At the GGA-PBEsol level, the magnesium scandium oxide MgSc3O (Pm-3m, no. 221) shows a computed band gap of 0.0 eV.
According to r2SCAN+rVV10, C8H12Cl4N4O2V2 (P-1) (at 2 GPa) has a computed band gap of 2.1 eV.
At the HSE12s level, intermetallic Ti2Ru7 (Fmmm, no. 69) (+1.5% uniaxial strain parallel to [001]) shows a computed band gap of 0.0 eV.
At the HSE06+D3(BJ) level, In6S4Se2Te3 (Cm, no. 8) (lattice fixed to that of Sb6S4Se2Te3) shows a computed band gap of 0.6 eV.
According to HSE, ordered Cd0.5Hg0.5Se0.5Te0.5 (Pmm2, no. 25) has a computed band gap of 0.5 eV.
At the GGA-PBEsol level, the titanium chromium antimonide Ti6CrSb2 (Amm2, no. 38) (at p = 9 GPa) shows a computed band gap of 0.0 eV.
According to MS2, intermetallic HfAuCuIn (F-43m, no. 216) has a computed band gap of 0.0 eV.
According to GGA-PBEsol, intermetallic Ta3Cu4 (I4/mmm, no. 139) has a computed band gap of 0.0 eV.
According to HSE, KYHfTiO6 (F-43m) has a computed band gap of 3.8 eV.
At the optB88-vdW level, 2H-NbSe2 (P6_3/mmc, no. 194) (+1.5% uniaxial strain parallel to [1-100]) shows a computed band gap of 0.0 eV. Experimentally, unstrained NbSe2 (P63/mmc) has a band gap of 0 eV (a metal, no gap).
At the HSE06+D3 level, XeF4 (I4/m, no. 87) (strained +4.5% in shear between [001] and [110]) shows a computed band gap of 5.3 eV.
At the rVV10 level, Pb5H10N2Te2 (C2/c, no. 15) (at p = 6 GPa) shows a computed band gap of 0.8 eV.